{"formula": "AgNbO₃", "sg": "Ima2", "xc": "r²SCAN", "electron band mass [mₑ]": 0.80}
{"formula": "beta-SnSe", "lab value": "SnSe (Fm-3m): volume = 27.27 Å³/atom (diffraction)", "xc": "vdW-DF-cx", "atomic volume [Å³ per atom]": 25.9}
{"formula": "Li2IrPd", "sg": "R-3m", "xc": "a learned potential, harmonic, on a structure that the potential relaxed and DFT didn't", "MLIP-predicted lowest ω_opt(Γ) (< 0 if imaginary) [cm⁻¹]": 41, "highest Γ-point phonon frequency without LO-TO splitting (machine-learning potential) [cm⁻¹]": 466, "lowest phonon frequency at cell-doubling wavevectors from a machine-learning potential (negative if imaginary) [cm⁻¹]": 24, "MLIP minimum phonon frequency ω_min (negative if imaginary, otherwise 0) [cm⁻¹]": 0, "maximum phonon frequency (machine-learning potential) [cm⁻¹]": 493, "average phonon frequency from a machine-learning interatomic potential [cm⁻¹]": 250}
{"formula": "MoO₃", "sg": "Pc", "lab value": "MoO3 (orthorhombic alpha-MoO3, Pnma): smallest direct gap = 3.2 eV (nanostructure, diffuse reflectance spectroscopy)", "xc": "r²SCAN", "calculated Eg^dir [eV]": 2.74}
{"formula": "Li5PdSe", "sg": "P4/mmm", "xc": "r²SCAN", "ρ [g/cm³]": 3.25, "E_coh per atom [eV/atom]": 2.75, "density of states at the Fermi energy [per eV per atom]": 0.204}
{"formula": "SrCa₂Sb₂", "sg": "P3̄m1", "xc": "an optimally tuned hybrid (PBE-based, with a spin-orbit correction)", "offset of the lowest direct gap above the band gap, calculated with the optimally tuned hybrid [eV]": 0.70}
{"formula": "Li₂PtSn", "sg": "F4̄3m", "case": "wavelength: 633, thickness: 10", "xc": "PBEsol", "b* component in CIE L*a*b* color space": 45, "CIE 1976 a,b chroma": 45, "solar absorption efficiency of a flat surface [%]": 25, "daylight transmittance at a film thickness of 10 nm [%]": 68, "width of the energy window where the principal components of Re ε differ in sign [eV]": 0.00, "reflectance contrast between polarisations at 633 nm [points]": 0}
{"formula": "PdPtBe", "sg": "P4/mmm", "xc": "PBEsol, quasi-harmonic to first order", "mean linear thermal expansivity at 300 K calculated with the PBEsol functional [×10⁻⁶ K⁻¹]": 9.9, "average linear thermal expansion coefficient from 300 to 1000 K calculated with PBEsol [×10⁻⁶ K⁻¹]": 10.8, "average Grüneisen parameter at 300 K (PBEsol)": 2.11, "PBEsol temperature derivative of pressure at constant volume at 300 K [MPa/K]": 6.33}
{"formula": "PtGaO₂", "sg": "R3̄m", "xc": "r²SCAN+rVV10", "atomic volume [Å³ per atom]": 11.1}
{"formula": "Li₂SrGeS₄", "sg": "I4̄2m", "xc": "the Bethe-Salpeter equation (on r²SCAN's bands)", "S1 exciton binding energy (BSE) [eV]": 0.250}
{"formula": "BaPt₂", "sg": "Fd3̄m", "xc": "PBE", "ρ [g/cm³]": 13.49, "formation energy with respect to competing phases [meV atom⁻¹]": -117, "E_coh per atom [eV/atom]": 5.09, "density of states at the Fermi energy [per eV per atom]": 0.56}
{"formula": "NaCaAu4", "sg": "F-43m", "xc": "phonons alone in r²SCAN, at 300 K", "electron MFP at 300 K from r²SCAN [nm]": 10.1}
{"formula": "LaCuBi₂", "sg": "I4/mmm", "xc": "r²SCAN+rVV10", "transport spin polarisation Pt (negative for minority spin) [%]": 0.0, "rms Fermi velocity [10⁵ m/s]": 9.15, "minimum directional plasma frequency [eV]": 2.18, "ρ0λ [10⁻¹⁶ Ω m²]": 23.4, "ρλ figure of merit along the optimum axis [10⁻¹⁶ Ω m²]": 18.0, "ρλ along the worst axis [10⁻¹⁶ Ω m²]": 59.8}
{"formula": "Y2Pt3Ga", "sg": "R-3m", "xc": "PBE", "enthalpy of formation [eV/atom]": -1.08}
{"formula": "PdCl2", "sg": "Immm", "lab value": "PdCl2 (phase not stated): density = 4 g/cm³ (291 K), cohesive energy = 2.83 eV per atom (heats of formation)", "xc": "r²SCAN+rVV10", "ρ [g/cm³]": 4.28, "formation energy with respect to competing phases [meV atom⁻¹]": 45, "E_coh per atom [eV/atom]": 3.02}
{"formula": "ZnNiTe", "sg": "F4̄3m", "xc": "r²SCAN+rVV10, from the optical spectrum", "intraband plasma energy ħω_p [eV]": 3.21}
{"formula": "YRhB₄", "sg": "Cmmm", "xc": "PBEsol", "fully quasi-harmonic average linear thermal expansivity at 300 K using the PBEsol functional [×10⁻⁶ K⁻¹]": 6.6, "fraction of the positive thermal expansion canceled by negative-Grüneisen modes at 300 K (PBEsol) [%]": 0.0}
{"formula": "1T-TaSe2", "sg": "P-3m1", "lab value": "TaSe2 (P63/mmc): band gap = 0 eV (a metal, no gap)", "xc": "vdW-DF3-opt2", "calculated E_gap [eV]": 0.00}
{"formula": "AcAgBi₂", "sg": "P4/nmm", "xc": "r²SCAN", "r2SCAN resistivity of a square wire of width 8 nm at 300 K [μΩ cm]": 49.3}
{"formula": "NaSrSb", "sg": "P4/nmm", "xc": "r²SCAN+rVV10", "magnetic moment per atom [Bohr magnetons per atom]": 0.00}
{"formula": "Na₄In₂F", "sg": "Cmmm", "xc": "r²SCAN", "atomic volume [Å³ per atom]": 23.2}
{"formula": "Li₂TiWO₆", "sg": "R3", "xc": "r²SCAN", "atomic volume [Å³ per atom]": 10.0}
{"formula": "LiNbO3-type LiOsO₃", "sg": "R3c", "xc": "r²SCAN", "maximum local moment m_max [Bohr magnetons]": 1.03, "spontaneous magnetization [T]": 0.00, "energetic preference for ferromagnetism over the lowest-lying alternative ordering [meV per magnetic atom]": -229}
{"formula": "cubic Ca₂Si", "xc": "HSE06", "remark": "without LO-TO splitting", "highest-frequency Γ mode without LO–TO splitting [cm⁻¹]": 225}
{"formula": "SrIr₂GeAs", "sg": "I4mm", "xc": "linear response in PBEsol", "electron-phonon coupling constant λ": 0.44}
{"formula": "SrCd", "sg": "Pm-3m", "xc": "r²SCAN, for the best-conducting or the mean polarisation", "lowest plasmon energy (best-conducting or mean polarization) [eV]": 8.45}
{"formula": "Ti₂Sn", "sg": "P6₃/mmc", "xc": "r²SCAN+rVV10", "width of the energy window where the principal components of Re ε differ in sign [eV]": 0.00, "CIE 1976 a,b chroma": 7, "CIE L*": 77, "red–green coordinate a*": -2, "b* component in CIE L*a*b* color space": 6, "smallest principal plasma frequency ħω_p [eV]": 1.30}
{"formula": "Os₂PtBe", "sg": "P4mm", "xc": "time-dependent r²SCAN", "energy loss at the strongest EEL peak by time-dependent density functional theory [eV]": 30.0}
{"formula": "K₂Pd₂In", "sg": "P4/nmm", "case": "wavelength: 633, thickness: 10", "xc": "r²SCAN", "red–green coordinate a*": 7, "b* component in CIE L*a*b* color space": 10, "CIE 1976 a,b chroma": 12, "solar absorption efficiency of a flat surface [%]": 34, "daylight transmittance at a film thickness of 10 nm [%]": 70, "width of the energy window where the principal components of Re ε differ in sign [eV]": 0.00}
{"formula": "BaPtV₂O₈", "sg": "C2/m", "xc": "r²SCAN", "atomic volume [Å³ per atom]": 15.2}
{"formula": "K₂LiCoF₆", "sg": "Fm3̄m", "xc": "HSE06", "calculated Eg^dir [eV]": 5.22}
{"formula": "Be₂Os(CN)₆", "sg": "Immm", "xc": "r²SCAN+rVV10", "magnetic moment per atom [Bohr magnetons per atom]": 0.00}